Computed values

| Formula | Symmetry | Theory | Remark | Formation enthalpy [eV atom⁻¹] | experiment |
|---|---|---|---|---|---|
| monoclinic Al1 Ga2 In5 Te8 | C2, #5 | PET-OMat-S (machine-learned potential) | - | -0.3 | - |
| monoclinic Ag1 Al3 Cu2 | P2/m, #10 | PET-OMAD-S (machine-learned potential) | - | -0.1 | - |
| monoclinic Ge2 S5 Sn2 Te1 | P21, #4 | rVV10 | - | -0.4 | - |
| orthorhombic As1 Ga1 In4 Sb4 | Imm2, #44 | SCAN | doubtful: it includes the strain energy of another functional's geometry | -0.2 | - |
| trigonal S1 Se3 Ta1 W1 | P3m1, #156 | DFT-LDA | doubtful: it includes the strain energy of another functional's geometry | -0.8 | - |
| orthorhombic La1 Sn4 | Cmcm, #63 | r²SCAN | doubtful: it includes the strain energy of another functional's geometry | -0.4 | - |
| monoclinic Cd2 Hg3 S3 Te3 Zn1 | Cm, #8 | r2SCAN+D4 | doubtful: it includes the strain energy of another functional's geometry | -0.4 | - |
| BiSb5Se3Te6 | Cm | r²SCAN | doubtful: it includes the strain energy of another functional's geometry | -0.2 | - |
| rhombohedral zinc tin antimonide | R3m, #160 | GGA-PBEsol | - | 0.0 | - |
| hexagonal C1 Mo1 N1 Nb1 | P63mc, #186 | PET-MAD-S 1.6 (machine-learned potential) | - | -0.6 | - |
| anatase-type ZrO2 | I41/amd | rSCAN | doubtful: it includes the strain energy of another functional's geometry | -3.8 | ZrO2 (phase not stated): formation enthalpy -1080 kJ/mol (298 K) |
| 4H-tin disulfide | - | SCAN | doubtful: it includes the strain energy of another functional's geometry | -0.5 | SnS2 (P-3m1): formation enthalpy -167 kJ/mol (298 K) |
| tetragonal Al2 Ni1 Ru1 | P4/mmm, #123 | optB88-vdW | doubtful: it includes the strain energy of another functional's geometry | -0.7 | - |
| rhombohedral Al2 As4 Ga3 P1 | R3m, #160 | r²SCAN | - | -0.5 | - |
| monoclinic Cd2 O8 Sn3 | C2/m, #12 | MACE-MPA-0 (machine-learned potential) | - | -1.6 | - |
| tetragonal Ag2 Ga1 In1 Se4 | I-4, #82 | SevenNet-0 (machine-learned potential) | - | -0.4 | - |
| cubic Ge6 Hf4 Ni7 | Im-3m, #229 | r²SCAN | doubtful: it includes the strain energy of another functional's geometry | -0.6 | - |
| tetragonal Ga3 Ir1 | P42/mnm, #136 | DFT-LDA | doubtful: it includes the strain energy of another functional's geometry | -0.3 | formation enthalpy -165 kJ/mol (298 K, direct synthesis calorimetry) |
| In4AlAs5 | I-4 | PBE+SOC | doubtful: it includes the strain energy of another functional's geometry | -0.3 | - |
| monoclinic In1 N6 Sc5 | C2/m, #12 | r²SCAN | - | -1.8 | - |
| orthorhombic Al1 As1 Cu1 I1 | I212121, #24 | GGA-PBEsol | doubtful: it includes the strain energy of another functional's geometry | -0.2 | - |
| SnPb2Se2Te | Immm | PET-OMat-S (machine-learned potential) | - | -0.5 | - |
| rhombohedral Al1 Ga4 Sb5 | R3m, #160 | GGA-PBEsol | - | -0.1 | - |
| rock-salt calcium telluride | - | PET-OMat-S (machine-learned potential) | - | -1.7 | formation enthalpy -263.6 kJ/mol (B1, 298.15 K) |
| orthorhombic Ge2 Ni1 Ru1 | Pmc21, #26 | MACE-MPA-0 (machine-learned potential) | - | -0.3 | - |
| CuPt-ordered GaAlAs2 | - | PET-MAD-S 1.6 (machine-learned potential) | - | -0.5 | - |
| orthorhombic Cu2 Ti1 | Cmcm, #63 | r²SCAN | - | -0.1 | - |
| Pb2ZrTiO6 | Amm2 | GGA-PBEsol | - | -2.5 | - |
| trigonal Mn1 Te2 Zn1 | P312, #149 | GGA-PBE | not the ground state | -0.1 | - |
| monoclinic Mo1 Si4 W1 | C2/m, #12 | AM05 | doubtful: it includes the strain energy of another functional's geometry | -0.6 | - |
| rhombohedral Mg1 O5 Zn4 | R3m, #160 | r²SCAN | - | -1.9 | - |
| orthorhombic Al2 As2 In1 P1 | Imm2, #44 | GGA-PBE | - | -0.4 | - |